Calculated properties

| Compound | Space group | Case | Theory | Remark | Result | experimental value |
|---|---|---|---|---|---|---|
| V$_2$FePd$_5$ | I4/mmm, no. 139 | - | SevenNet-0 (machine-learned potential) | - | bulk modulus 165 GPa | - |
| SrCuAgGeS$_3$Se | P1, no. 1 | P = 8 GPa | HISS | without LO-TO splitting | top optical phonon 457 cm⁻¹ | - |
| Mo2STe3 | P-3m1 | -3% biaxial strain in the (0001) plane | r²SCAN+rVV10 | - | lowest optical phonon at the zone centre (negative if imaginary) 16.04 cm⁻¹ | - |
| K$_2$PI$_5$ | I4mm, no. 107 | - | r²SCAN+D3(BJ) | without LO-TO splitting | top optical phonon 341 cm⁻¹ | - |
| BaCu$_2$AlS$_4$ | I$\bar{4}$2m, no. 121 | - | DFT (r2SCAN) | doubtful | resistivity at 300 K 128.8 μΩ cm | - |
| Cd$_2$HgBe$_2$S$_5$ | R3m, no. 160 | - | DFT (PBEsol) | - | mean electron mass 0.17 electron masses | - |
| La$_2$RhNiB$_2$N$_2$ | P$\bar{4}$m2, no. 115 | - | PBEsol+DMFT | - | largest lasting moment of a d shell in the paramagnet 0.006 μB; largest instantaneous moment of a d shell 1.223 μB; mass enhancement of the quasiparticles 1.068 | - |
| nickel monosilicide (NiSi) | Immm, no. 71 | - | DFT (PBEsol) | without LO-TO splitting | top optical phonon 487 cm⁻¹ | NiSi (Pnma): highest zone-centre phonon = 398 cm⁻¹ (film, Raman scattering at room temperature) |